Computed values

At the LDA level, Sb4Se3Te3 (Pm) (remark: doubtful: the gap is so narrow that the bands may be inverted) shows a directionally averaged hole effective mass (harmonic mean) of 0.242 m_e. At the GLLB-SC level, PI3 (R-3) (under 4 GPa pressure) shows a directionally averaged hole effective mass (harmonic mean) of 0.738 m_e. According to r2SCAN+D4, spinel In2CdO4 (remark: doubtful) has a directionally averaged hole effective mass (harmonic mean) of 3.284 m_e. According to TPSS, hexagonal YPO4 (P6222) has a directionally averaged hole effective mass (harmonic mean) of 3.094 m_e. According to PBEsol, vacancy-ordered double perovskite Cs2TeCl6 (Fm-3m) (-1% uniaxial strain along [110]) (remark: doubtful) has a directionally averaged hole effective mass (harmonic mean) of 2.035 m_e. At the PBEsol level, SiCO4 (P63mc) (remark: doubtful) shows a directionally averaged hole effective mass (harmonic mean) of 1.312 m_e. At the PBEsol level, ZrPbO3 (I4/mcm) (remark: doubtful) shows a directionally averaged hole effective mass (harmonic mean) of 0.731 m_e. According to vdW-DF-cx, W3MoS8 (Imm2) (-1% uniaxial strain along [100]) has a directionally averaged hole effective mass (harmonic mean) of 0.659 m_e. According to PBEsol, SnCdSi2O6 (C2/c) (+1.2% isotropic strain within the (001) plane) has a directionally averaged hole effective mass (harmonic mean) of 1.291 m_e, a strain energy of 1.617 meV atom⁻¹ and a mean in-plane normal stress in the tension-positive convention of 1.926 GPa. At the LDA level, ZnMgNBr (R3m) (under 0.5 GPa pressure) shows a directionally averaged hole effective mass (harmonic mean) of 0.667 m_e. At the r2SCAN+rVV10 level, CaH2O2 (P-3m1) shows a directionally averaged hole effective mass (harmonic mean) of 1.274 m_e, a modulus of rigidity (Hill average) of 25.58 GPa, a Young's modulus (Voigt–Reuss–Hill average) of 64.58 GPa, a C11 of 114.0 GPa and a C12 of 37.57 GPa. Experimentally, it has a shear modulus of 21.2 GPa (single crystal, Brillouin scattering), a Young's modulus of 51.4 GPa (single crystal, Brillouin scattering), a C11 of 102.8 GPa (single crystal, Brillouin scattering) and a C12 of 36.18 GPa (portlandite). At the PBE level, Sn3SiO8 (Immm) shows a directionally averaged hole effective mass (harmonic mean) of 1.451 m_e. At the PBEsol level, Cu6Hg3As4S12 (R3) shows a directionally averaged hole effective mass (harmonic mean) of 0.212 m_e. According to GFN1-xTB (tight binding), ZrSi6C7 (I-4m2) (remark: doubtful) has a directionally averaged hole effective mass (harmonic mean) of 1.365 m_e. According to vdW-DF-C09, TiHfO4 (Pmn2_1) (under 2 GPa pressure) has a directionally averaged hole effective mass (harmonic mean) of 1.962 m_e. At the LDA level, cuprite (Cu2O) (uniaxial strain ∥ [110]: +1%) shows a directionally averaged hole effective mass (harmonic mean) of 0.327 m_e, a strain energy of -0.486 meV atom⁻¹ and a longitudinal stress in uniaxial tension (+) or compression (−) of -0.507 GPa. In the lab, unstrained Cu2O (Pn-3m) shows a hole mass of 0.58 m_e (cyclotron resonance). According to r2SCAN+D3(BJ), In3GaCdZnO8 (R3m) (remark: doubtful) has a directionally averaged hole effective mass (harmonic mean) of 1.589 m_e. At the r2SCAN level, Ag2TaNbO6 (C2) shows a directionally averaged hole effective mass (harmonic mean) of 1.344 m_e. According to PBE, SnGe3S4 (Pm) has a directionally averaged hole effective mass (harmonic mean) of 0.447 m_e. At the LDA level, Cd2TeS (P-4m2) (remark: doubtful: the gap is so narrow that the bands may be inverted) shows a directionally averaged hole effective mass (harmonic mean) of 0.081 m_e. At the mBJ level, AlGa3Sb4 (Pmm2) (uniaxial strain ∥ [010]: +1.5%, transverse dimensions constant) shows a directionally averaged hole effective mass (harmonic mean) of 0.137 m_e. At the r2SCAN+D3(BJ) level, MgSn5O6 (P4mm) (+1.6% (001) biaxial strain, out-of-plane dimension fixed) shows a directionally averaged hole effective mass (harmonic mean) of 1.434 m_e, a strain energy of 4.854 meV atom⁻¹ and a mean in-plane normal stress in the tension-positive convention of 3.028 GPa. According to LAK, Y2La4O9 (C2/m) (+2% isotropic strain within the (001) plane) (remark: doubtful) has a directionally averaged hole effective mass (harmonic mean) of 4.192 m_e. According to PBEsol, InGaZnO4 (R3m) (-3% uniaxial strain along [11-20], other dimensions held) (remark: doubtful) has a directionally averaged hole effective mass (harmonic mean) of 1.033 m_e.